Computed values

zirconium iridium arsenide (ZrIrAs) (Pnma) was studied in HSE06, where its calculated energy band gap equals 0.00 eV.

Cs2SrCdBr6 (R-3m) was studied in HSE06, where its calculated energy band gap equals 4.46 eV.

Y2CS (R-3m) was studied in QSGW, where its calculated energy band gap equals 0.71 eV.

Within r2SCAN, CeLa2O4Se (P4/mmm) is found to have a calculated energy band gap of 1.05 eV.

Within HSE06, barium azide (Ba(N3)2) (C2/m) is found to have a calculated energy band gap of 4.74 eV.

LiGeI3 (Cm) was studied in r2SCAN, where its calculated energy band gap equals 2.03 eV.

Within r²SCAN+rVV10, magnesium gallium nitride (Mg2Ga2N) (P-3m1) is found to have a calculated energy band gap of 0.00 eV.

sodium lithium copper selenide (Na2Li2Cu2Se3) (Immm) was studied in HSE06, where its calculated energy band gap equals 1.61 eV.

barium selenite (BaSeO3) (P21/m) was studied in HSE06, where its calculated energy band gap equals 5.24 eV.

Within HSE06, Na3LuF6 (Cm) is found to have a calculated energy band gap of 8.55 eV.

Within HSE06, silver bismuth cadmium selenide (AgBiCdSe3) (P3m1) is found to have a calculated energy band gap of 0.75 eV.

sodium telluride (Na6Te5) (Imm2) was studied in r2SCAN, where its calculated energy band gap equals 0.50 eV.

Within HSE06, krauskopfite (BaSi2O4(OH)2·2H2O) is found to have a calculated energy band gap of 7.02 eV.

Within DD-r²SCANH with spin-orbit coupling, thallium(I) arsenate (Tl3AsO4) (Imm2) is found to have a calculated energy band gap of 3.63 eV.

intermetallic MoRu (P4/mmm) was studied in r2SCAN, where its calculated energy band gap equals 0.00 eV. Experimentally, Mo0.5Ru0.5 (alloy) has a band gap of 0 eV (a metal, no gap).

Within DD-r²SCANH with spin-orbit coupling, zinc gallium tin phosphide (ZnGaSnP3) (Cm) is found to have a calculated energy band gap of 1.77 eV.

Within r²SCAN+rVV10, TlGeI2Cl (Pm) is found to have a calculated energy band gap of 2.13 eV.

Within HSE06, SbOBr (Ama2) is found to have a calculated energy band gap of 2.82 eV.

Within HSE06, lithium uranium oxide (Li4UO5) (I4/m) is found to have a calculated energy band gap of 4.14 eV.

Within rev-vdW-DF2, PdBrF (P3m1) is found to have a calculated energy band gap of 0.76 eV.

zinc indium antimonide (ZnIn4Sb5) (I-4) was studied in r²SCAN+rVV10, where its calculated energy band gap equals 0.00 eV.

Tl5BiO4 (P2/m) was studied in optB86b-vdW, where its calculated energy band gap equals 0.00 eV.

lautite (CuAsS) was studied in HSE06+D3, where its calculated energy band gap equals 0.55 eV.

sodium copper indium oxide (NaCuIn2O4) (P-3m1) was studied in r2SCAN, where its calculated energy band gap equals 0.60 eV.

C15 Ir2Y was studied in PBEsol, where its calculated energy band gap equals 0.00 eV. In the lab, it shows a band gap of 0 eV (a metal, no gap).

Within r2SCAN, iodyl fluoride (IO2F) (C2) is found to have a calculated energy band gap of 2.58 eV.

potassium thallium oxide (KTlO) (R3m) was studied in HSE06, where its calculated energy band gap equals 2.06 eV.

Zn4P2Se (P42/nmc) was studied in HSE06, where its calculated energy band gap equals 1.72 eV.

Within r²SCAN+rVV10, Zn14As2S17 (Cm) is found to have a calculated energy band gap of 2.12 eV.

lead metavanadate (PbV2O6) (P-31m) was studied in HSE06, where its calculated energy band gap equals 1.11 eV. Experimentally, PbV2O6 (Pnma) has a band gap of 2.6 eV.

barium aluminum silicide (Ba3Al2Si2) (Immm) was studied in r2SCAN, where its calculated energy band gap equals 0.00 eV.

Na3(BF4)F2 (I-4) was studied in HSE06, where its calculated energy band gap equals 8.16 eV.